1. PdAuCaGe2 (space group #119): GGA-PBEsol elastic tensor component C33 149.2 GPa, elastic tensor component C44 26.76 GPa, VRH Poisson's ratio 0.373, longitudinal wave velocity of the polycrystalline aggregate 3.885 km/s, transverse sound velocity v_t of the polycrystalline aggregate 1.748 km/s, Debye temperature from elastic wave velocities 219.2 K
2. Cd2K2F4BrCl (space group #107): WC theoretical band-gap energy 2.96 eV
3. Mg3ZnO4 (space group C2/m), at 4.5 GPa: PET-OMat-S (machine-learned potential) atomic volume 9.5 Å³/atom
4. SbAlO2S (space group #99): GGA-PBEsol theoretical band-gap energy 1.22 eV
5. MgBa2SeO6 (space group #225): r²SCAN (remark: doubtful) hole eff. mass (directional harmonic avg.) 1.414 m0
6. Pt3SO5 (space group #146): HSE06+D3(BJ) theoretical band-gap energy 2.72 eV
7. CaGeO3 perovskite (space group Pnma), +0.5% uniaxial strain along [001]: SevenNet-l3i5 (machine-learned potential) strain energy 0.190 meV per atom, applied uniaxial stress (σ > 0 for tension) 1.132 GPa
8. Zr3MoIr2 (space group Cmmm): HSE formation enthalpy -0.77 eV atom⁻¹
9. TlRb2NaF6 (space group #148), (0001) plane strained biaxially by -2.25%, remaining dimensions unchanged: r²SCAN mean nearest-neighbor separation 2.310 Å, distance from sodium to the closest atom in its first coordination shell 2.188 Å, largest Na–ligand distance in the first coordination shell 2.188 Å
10. AgMgBi (space group C2/m): GGA-PBEsol lattice parameter a 8.644 Å, lattice parameter b 4.947 Å, c lattice constant 7.535 Å, volumetric mass density 7.940 g/cm3, mean nearest-neighbor separation 2.867 Å, angle between the a and c axes of the conventional cell 117.7 deg
11. SrCu2Te2 (space group I4/mmm), -2.4% uniaxial strain along [100]: GGA-PBEsol frequency of the lowest Γ-point optical mode (negative values denote imaginary frequencies) 43.31 1/cm
12. Pb4ZnSSe4 (space group #44): LDA+U (remark: doubtful: the gap is so narrow that the bands may be crossed or inverted) theoretical band-gap energy 0.06 eV
13. Hg2Zn4Se2TeS3 (space group #5): Stillinger-Weber (force field) G_H 28.61 GPa, E_VRH 75.77 GPa, VRH Poisson's ratio 0.324, longitudinal wave velocity of the polycrystalline aggregate 4.274 km/s, transverse sound velocity v_t of the polycrystalline aggregate 2.179 km/s, Debye temperature from elastic wave velocities 252.1 K
14. SnZrHfC (space group #187): BEEF-vdW atomic volume 17.9 Å³/atom
15. Sc4SnO2Se (space group P-6m2): HISS average DOS within approximately ±0.2 eV of the Fermi level 0.313 states/eV per atom
16. CuKO (space group #63): HSE12s atomic volume 21.8 Å³/atom; vs lab value: CuKO (I-4m2): volume = 19.82 Å³/atom (diffraction)
17. MgSr5 (space group #189), at the lattice parameters of Ca5Mg: HISS+SOC theoretical band-gap energy 0.00 eV
18. Ba5Te3SSe (space group #8), [001], [010] shear strain component = +1.8%: r²SCAN strain energy 1.089 meV per atom, shear stress σ_s 0.482 GPa
19. CuZrSn (space group P63mc): r²SCAN atomic volume 18.8 Å³/atom
20. cristobalite-type PNO (space group #24), under uniaxial strain of +0.8% in the [100] direction: RS-DDH theoretical minimum direct energy gap 8.680 eV
21. Al4TeSeS2 (space group #160), pressurized to 4 GPa: HSE06+D3(BJ) frequency of the lowest Γ-point optical mode (negative values denote imaginary frequencies) 38.83 1/cm
22. RuCu7 (space group P4/mmm): r²SCAN+SOC average DOS within approximately ±0.2 eV of the Fermi level 0.751 states/eV per atom
23. AgIrTi4 (space group #123), pressurized to 8 GPa: vdW-DF3-opt2 atomic volume 15.3 Å³/atom
24. SrAgIrGe2 (space group I-4m2): r²SCAN-L atomic volume 20.4 Å³/atom